Simulation summary

compound	symmetry	case	theory	remark	result	observed
Ba4SiGe3O12	P1	-	MACE-MPA-0 (machine-learned potential)	-	ΔEf -2.61 eV atom⁻¹	-
TiSiC2	P3m1	-	HSE06	-	calculated bandgap 1.73 eV	-
Sb2Se2Te	Cm	-	HSE06+D3(BJ)	-	cell volume per atom 27.0 A^3/atom	Sb2Se2Te (R3m): volume 28.79 Å³/atom (diffraction)
PtPdSe4	C2/m	(100) in-plane biaxial strain of +1.5%	mTASK	-	density of electronic states g(E) within roughly 0.2 eV on either side of the Fermi level 0.272 states/eV per atom	-
KNbF6	Fm-3m	-	evGW0@PBEsol	-	calculated minimum direct band gap 11.74 eV	-
Si	Ia-3	at 6 GPa	SG4	-	cell volume per atom 16.7 A^3/atom	Si (Ia-3) at ambient pressure: volume 18.26 Å³/atom (diffraction)
CuNbO3	C2/m	(100) in-plane biaxial strain of +1.5%	PBEsol	doubtful	mean electronic dielectric constant ε∞ 6.329; mean long-wavelength refractive index 2.516	-
TiRhCuGa	F-43m	-	BEEF-vdW	-	ΔEf -0.49 eV atom⁻¹	-
AlB2P3	P3m1	at 12 GPa	r2SCAN	-	cell volume per atom 13.3 A^3/atom	-
Cr3WSb8	P422	-	SCAN	-	density of electronic states g(E) within roughly 0.4 eV on either side of the Fermi level 0.527 states/eV per atom; spin polarization near EF 21.95 %; highest spin moment of any atom 3.794 μB	-
MgZnPt2O6	R3	-	PBEsol	doubtful	static k value 13.5	-
CaYAgSSe2	Cmcm	-	r2SCAN	-	calculated density 5.040 g/cm³; mean NN distance 2.668 angstrom; length of lattice vector a 4.064 angstrom; unit-cell edge length b 13.31 angstrom; lattice constant c 10.40 angstrom; average distance from the Ca site to its 11 nearest neighbors 3.309 angstrom	-
Na2CaZnF6	Fm-3m	-	PBEsol	doubtful	hole effective mass (harmonic mean over directions) 1.908 mₑ	-
ordered CaCuSi0.5Ge0.5	P-6m2	-	r2SCAN	doubtful: it relaxed to a cell whose proportions differ from the given one's by over 8%; without LO-TO splitting	maximum zone-center phonon frequency (no LO-TO splitting) 319 cm-1	-
RbIn4I5	I4/m	-	HSE06	-	lowest zone-centre optic mode frequency (negative when imaginary) 17.38 cm-1	-
MgIn2GeN4	I-42m	-	TASK	-	hole effective mass (harmonic mean over directions) 0.420 mₑ	-